compound; symmetry; functional; cell volume per atom [Å³ per atom]; lab value
YSc2InN; P4/mmm; DFT (r2SCAN); 19.3; -
triclinic C₁₃H₁₄N₂O₆; P1; r2SCAN+rVV10; 9.2; volume = 9.85 Å³/atom (295 K, diffraction)